DFT results

Formula, Space group, Theory, Formation energy [eV per atom], expt.
KCdCl3, Pm-3m, PET-OMAD-S (machine-learned potential), -1.4, "KCdCl3 (Pnma): formation enthalpy = -844.7 kJ/mol (298 K, quoted from Glushko's handbook)"